GaInO3 in Cm; PBE; calculated density 6.092 g/cc; average distance from each atom to its closest neighbor 1.963 Å; lattice parameter a 12.89 Å; unit-cell parameter b 3.272 Å; lattice parameter c 6.133 Å; lattice parameter β (conventional cell) 101.3 degrees
CdHgZn2S4 in P3m1, (11-20) facet, film thickness 5.9 Å; HSE06@PBE; calculated smallest direct gap 3.023 eV
hcp Ru in P63/mmc, neutral H interstitial defect (H_{i}), 36-site supercell; rev-vdW-DF2; DOS within ~0.4 eV of EF 0.761 states/eV per atom
SiC3 in R3m, neutral C-on-Si antisite (CSi), in-plane biaxial strain of -0.75%, (0001) orientation (pseudocubic {111}), 28-atom simulation cell, Si-rich growth conditions; PET-OMat-S (machine-learned potential); E_form -0.48 eV
ZrTiO4 in I-4m2, Bi on the Ti site (BiTi), biaxial ε∥ = -1% on (001), doping level 1/5; PBEsol; lattice parameter a 3.848 Å; lattice parameter c 10.64 Å; avg. dopant–NN distance (6 neighbors) 2.189 Å; volumetric strain based on volume per atom 3.811 %
HfVSi4 in Amm2, (010) facet, film thickness 3.6 Å; vdW-DF-C09; DOS within ~0.2 eV of EF 1.253 states/eV per atom
ScTeI, 2D sheet; PBE (remark: doubtful); IP 5.86 eV
L12 PdCu3 in Pm-3m, Zn substituting for Pd, 1 in 8; PET-MAD-S 1.6 (machine-learned potential); energy of substitution 0.09 eV
FeB-type LaSi, (001) facet, film thickness 8.9 Å; SevenNet-l3i5 (machine-learned potential); surface energy σ 0.83 J m-2
NiZnSn2 in P-3m1; PET-OMat-S (machine-learned potential); bulk modulus 74 GPa
Al4P2S3, (11-20) film, about 8 Å thick (on the ordered crystal's own axes); RPBE; calculated band gap 0.00 eV
CdSnAsP in Cc; PBEsol; heat of formation -0.09 eV/atom
fcc Au, (111) facet, film thickness 7.1 Å; revPBE; vacuum work function 5.01 eV; vs lab value: work function = 5.31 eV (fcc, (111) face)
Ga7As3Sb4 in Cm, Ge on the Ga site (GeGa) (site 7 of 7), 7.14% Ge-doped; r²SCAN; lattice parameter a 18.25 Å; unit-cell parameter b 4.236 Å; lattice parameter c 10.30 Å; avg. dopant–NN distance (4 neighbors) 2.587 Å; volumetric strain based on volume per atom 1.107 %
CuGaAl, (110) film, about 8 Å thick, with In for the outermost Al; PBEsol; average distance from each atom to its closest neighbor 2.490 Å; distance between the outermost atomic planes 6.917 Å; nearest-neighbor distance between a substituted site and the rest of the film 2.643 Å
AuSn in Cmcm, As on the Sn site (AsSn), biaxial ε∥ = -1.5% on (11-20), doping level 1/16; r²SCAN (remark: doubtful: it includes the strain energy of another functional's geometry); energy of substitution 0.62 eV
Pt2Pd2GeSi in Cm, Sb on the Si site (SbSi) (next to 4 Pd and 4 Pt), 1-in-6 replacement; PBEsol; DOS within ~0.4 eV of EF 0.289 states/eV per atom
SnHgSe2 in Cm, sheet, 3 layers; PBE+D3(BJ); calculated band gap 0.62 eV
WPt in Pmma, (001) facet, film thickness 15.0 Å; EAM (force field); surface energy σ 1.93 J m-2
CsRbI2 in R-3m; revPBE; hole effective mass mh* harmonically averaged over directions 1.346 m_0
PtNiGe2 in Pmn21, (100) facet, film thickness 5.4 Å; PBEsol; surface energy σ 1.50 J m-2
chalcopyrite AgGaSe2 in I-42d, (110) facet, film thickness 4.2 Å; r²SCAN; IP 6.29 eV
BaSrZrTiO6 in Pmmm; PBE; electron band mass 0.64 m_0
Zr2AlN MAX phase, Sn on the Al site (SnAl), 1-in-8 replacement; LAK (remark: doubtful: it includes the strain energy of another functional's geometry); energy of substitution 0.05 eV
MnP-type NiSi, (001) facet, film thickness 11.2 Å; PBEsol (remark: doubtful: it includes the strain energy of another functional's geometry); surface energy σ 2.26 J m-2
chalcopyrite AgInSe2 in I-42d, (110) facet, film thickness 4.4 Å; LDA; surface energy σ 0.42 J m-2
monoclinic Ga2O3, (100) facet, film thickness 11.9 Å; HSE06@PBE; EA 4.42 eV; vs lab value: electron affinity = 4 eV (single crystal, (100) face, photoemission spectroscopy)
Mo, (110) thin film, ca. 9 Å thick; r²SCAN; DOS within ~0.2 eV of EF 0.878 states/eV per atom
ThGaSi in I-4m2; r²SCAN; DOS within ~0.4 eV of EF 0.603 states/eV per atom
Ga2Al3P4As in R3m, (11-20) surface, 7.8 Å film; r2SCAN+rVV10; calculated band gap 1.49 eV
GaSb in I-4m2, (100) facet, film thickness 16.3 Å; PBEsol; vacuum work function 4.27 eV; vs lab value: GaSb (F-43m): work function = 4 eV (single crystal, (100) face, p-type)
HfMoN2 in P-6m2, (11-20) facet, film thickness 4.4 Å; r²SCAN; DOS within ~0.2 eV of EF 0.688 states/eV per atom